First-principles data

At the EAM (force field) level, cubic Pt (platinum) (Fm-3m) shows a volume per atom of 16 A^3/atom. In the lab, it shows a volume of 15.09 Å³/atom (diffraction). According to PBE+U, Zn4VGaO7 (C2/c) has a volume per atom of 12 A^3/atom.